[r2SCAN] KPd2O3 (space group R-3m): electronic permittivity = 5.67, lowest optical vibration at Γ = 100 cm⁻¹, highest vibration at Γ, with the longitudinal shift = 600 cm⁻¹, lowest polar vibration = 100 cm⁻¹, static birefringence = 1.06
[r2SCAN] orthorhombic lithium peroxide (space group Cmce): volume = 8.5 Å³/atom; vs measured: Li2O2 (P63/mmc): volume = 8.37 Å³/atom (diffraction)
[r2SCAN] hexagonal Sc3Nb2Sn3B (space group P63/mcm): net moment = 0.00 μB/atom
[r2SCAN+rVV10] trigonal Y2SeI2 (space group P-3m1): width of the hyperbolic range of photon energy = 1.09 eV, chroma C* = 12, lightness L* = 58, redness a* = 10, yellowness b* = -7, least plasma energy over polarisations = 0.24 eV